C10H8CdCl2N2 (Pban): calculated and measured properties

Volume. Calculations give 11.39 Å³/atom with r2SCAN+rVV10. Measurements give 11.69 Å³/atom (120 K, diffraction) and 11.63 Å³/atom (293 K, diffraction).